Al2 N1 P1 in P$\bar{6}$m2, no. 187 by PBE+D3(BJ) (remark: without LO-TO splitting) → highest Γ-point phonon frequency 744 1/cm
Ge1 Si4 Sn3 in P2, no. 3 by GGA-PBEsol → formation energy per atom 0.13 eV/atom
As1 Ga3 Sb2 in I$\bar{4}$m2, no. 119 by LDA → cell volume per atom 25.9 Å3/atom
RbNb4O5F in P4/mmm, on the lattice of KNb4O5F by r²SCAN → ⟨d$_{NN}$⟩ 2.172 Å, average of the 12 shortest interatomic distances from the Rb site 2.951 Å
BeCdO2 in P3m1 by GGA-PBE → formation energy per atom -1.55 eV/atom
B1 Ga1 In2 N4 in Cm, no. 8, at 6 GPa by GGA-PBE → cell volume per atom 11.9 Å3/atom
S1 Se1 Zn2 in P3m1, no. 156 by MACE-MPA-0 (machine-learned potential) → G$_{Hill}$ 28.90 GPa, Hill-averaged Young's modulus 75.15 GPa, elastic constant C$_{11}$ 102.2 GPa, elastic constant C$_{12}$ 48.22 GPa, elastic constant C$_{13}$ 35.01 GPa, elastic constant C$_{33}$ 123.7 GPa
Ag1 Cl2 Na1 in P4/mmm, no. 123 by GGA-PBE → cell volume per atom 22.5 Å3/atom
MnVNP in Cc by LDA → formation energy per atom -0.86 eV/atom
KScHf2O6 in Amm2 by r²SCAN → cell volume per atom 13.6 Å3/atom
iron dichloride (FeCl$_{2}$), 2D sheet, on the lattice of FeBr2 by r²SCAN → total magnetic moment per atom 1.33 μ_B/atom
digallium trisulfide (Ga$_{2}$S$_{3}$) in P6$_{1}$, no. 169, at 2 GPa by LDA → cell volume per atom 19.5 Å3/atom; vs experiment: Ga2S3 (Cc) at ambient pressure: volume = 21.34 Å³/atom (294 K, diffraction)
titanium orthosilicate (TiSiO$_{4}$) in P$\bar{3}$m1, no. 164 by GGA-PBE → mass density 1.865 g cm⁻³, ⟨d$_{NN}$⟩ 1.703 Å, cell parameter a 5.487 Å, c 9.559 Å, average of the 4 shortest interatomic distances from the Ti site 1.794 Å
Ti2N2ClBr in Pmm2 by PBE+D3(BJ) (remark: doubtful) → directionally averaged hole effective mass (harmonic mean) 0.293 m_e
Zr2Ni2ZnGe in Amm2, +2% uniaxial strain along [010] by GGA-PBE → cell volume per atom 15.6 Å3/atom
rutile ZnF2 in P42/mnm by r²SCAN → calculated bandgap energy 4.23 eV; vs experiment: band gap = 7.0 eV
B2 Fe1 Pd1 in I$\bar{4}$m2, no. 119 by GGA-PBEsol (remark: doubtful: it includes the strain energy of another functional's geometry) → formation energy per atom -0.21 eV/atom
Al1 Mg2 Tl1 in F$\bar{4}$3m, no. 216, on the lattice of Mg2TlIn by rSCAN → D(E) averaged from about 0.2 eV below to about 0.2 eV above E$_{F}$ 0.405 states/eV per atom
As2 Ni1 V1 in Pmn2$_{1}$, no. 31 by GGA-PBE → total magnetic moment per atom 0.22 μ_B/atom
Ge3 Si2 Sn1 in I$\bar{4}$m2, no. 119, +3% biaxial strain in the (001) plane, other dimensions held by GGA-PBE (remark: doubtful) → strain-induced change in total energy 17.99 meV atom⁻¹
Al4 Co1 Mn1 Ni4 in P4mm, no. 99, +3% biaxial strain in the (001) plane by LDA → calculated bandgap energy 0.00 eV
Cd2STe in P3m1 by Stillinger-Weber (force field) → cell volume per atom 29.1 Å3/atom
W3MoS8 in Pmm2, -3.6% biaxial strain in the (010) plane, other dimensions held by HSE06@PBE → calculated lowest direct bandgap 1.644 eV; vs experiment: Mo0.25W0.75S2 (alloy, P63/mmc): band gap = 2.27 eV (1 layer, 300 K, scanning tunnelling spectroscopy)
O5 Sn1 W1 in Pmn2$_{1}$, no. 31, -1.5% biaxial strain in the (010) plane by PET-OMat-S (machine-learned potential) (remark: doubtful) → strain-induced change in total energy 8.054 meV atom⁻¹, half-trace of the in-plane stress tensor (compression negative) -5.963 GPa
O6 Sn2 Ti1 Zr1 in Pmm2, no. 25 by HSE06 → calculated bandgap energy 2.77 eV
O4 Ta1 Ti1 in P$\bar{4}$m2, no. 115, at 4 GPa by RPBE → cell volume per atom 10.6 Å3/atom
Ge3 N8 Si2 Sn1 in Pm, no. 6 by GGA-PBE → cell volume per atom 12.6 Å3/atom
2H-WSSe, +1% biaxial strain in the (0001) plane by LDA → directionally averaged hole effective mass (harmonic mean) 0.555 m_e
Co1 La2 O4 in I4/mmm, no. 139, +1% biaxial strain in the (001) plane by GGA-PBEsol → D(E) averaged from about 0.2 eV below to about 0.2 eV above E$_{F}$ 0.401 states/eV per atom, spin polarization near E$_{F}$ -64.24 %, maximum spin magnetic moment on a single atom 1.507 μ_B, strain-induced change in total energy 1.852 meV atom⁻¹, half-trace of the in-plane stress tensor (compression negative) 2.505 GPa; vs experiment: unstrained Co1 La2 O4 (Cmce): ordered moment = 2.9 μB (for Co)
Hf3 Mo2 N5 in R$\bar{3}$m, no. 166 by GGA-PBEsol → mass density 12.33 g cm⁻³, ⟨d$_{NN}$⟩ 2.199 Å, cell parameter a 3.142 Å, c 37.67 Å, average of the 6 shortest interatomic distances from the Hf site 2.208 Å
Mo1 O4 Ta1, 2D sheet by r²SCAN → D(E) averaged from about 0.2 eV below to about 0.2 eV above E$_{F}$ 0.282 states/eV per atom
Cs2Pt3S2Se2 in Fmm2, +3% uniaxial strain along [100], other dimensions held by GGA-PBEsol (remark: without LO-TO splitting) → highest Γ-point phonon frequency 346 1/cm